compound	space group	functional	remark	formation energy [eV/atom]	experiment
FeCu3Sb4Te4	Pm	HSE06	not the ground state	-0.1	-
Pt6Pd2Cu	P-6m2	r²SCAN	-	0.0	-
Pt$_2$Ta	I4/mmm, no. 139	LDA	-	-0.8	-
ZrTiNb2Ni4Si8	I4mm	HSE06	doubtful: it includes the strain energy of another functional's geometry	-0.6	-
Ir$_3$Ru$_7$	P-6m2, no. 187	SCAN+rVV10	doubtful: it includes the strain energy of another functional's geometry	0.0	-
BiSn$_3$In$_4$Au$_4$	Pm, no. 6	PBEsol	-	-0.1	-
ZrPt8	I4/mmm	N12	doubtful: it includes the strain energy of another functional's geometry	-0.5	-
AgTi$_2$	I4/mmm, no. 139	SG4	doubtful: it includes the strain energy of another functional's geometry	-0.1	formation enthalpy = -6.901 kJ/mol (powder, direct synthesis calorimetry)
In$_4$Ag$_2$RhBa	R-3m, no. 166	BEEF-vdW	doubtful: it includes the strain energy of another functional's geometry	-0.2	-
CuPt$_8$	I4/mmm, no. 139	HSE06	-	-0.1	-
ZnCo$_2$RhSc$_4$	R-3m, no. 166	PBEsol	-	-0.5	-
ordered Hf$_{1.5}$Zr$_{0.5}$Ti$_2$Al$_3$	Imm2, no. 44	r²SCAN	-	-0.5	-
SnPbSe$_2$	P4/nmm, no. 129	rVV10	doubtful: it includes the strain energy of another functional's geometry	-0.5	-
Sn$_2$NbSe$_6$	C2/m, no. 12	PET-OMAD-S (machine-learned potential)	doubtful: it includes the strain energy of another functional's geometry	-0.5	-
Mo$_3$Ge$_2$Si$_4$	I4/mmm, no. 139	AM05	doubtful: it includes the strain energy of another functional's geometry	-0.5	-
InAu$_6$Ag$_2$Sb	C2, no. 5	PET-OMat-S (machine-learned potential)	-	-0.1	-
ordered Hf$_{0.25}$Zr$_{0.75}$NiGe	Pm, no. 6	PET-OMat-S (machine-learned potential)	-	-0.8	-
Fr2AsOF5	I4mm	SCAN	doubtful: it includes the strain energy of another functional's geometry	-2.5	-
FrCuO	Cmcm	PBEsol	-	-0.9	-
Ta2Se3S3	Pm	PET-OMat-S (machine-learned potential)	doubtful: it includes the strain energy of another functional's geometry	-0.7	-
Pt$_3$V$_2$Se$_5$Te$_5$	Cm, no. 8	r2SCAN+rVV10	doubtful: it includes the strain energy of another functional's geometry	-0.5	-
ZnNi$_2$Co	P4/mmm, no. 123	N12	doubtful: it includes the strain energy of another functional's geometry	-0.1	-
AgLa$_3$O$_6$	P2/m, no. 10	HSE06	-	-2.7	-
AlIrMo	Imma, no. 74	r2SCAN+SOC	-	-0.4	-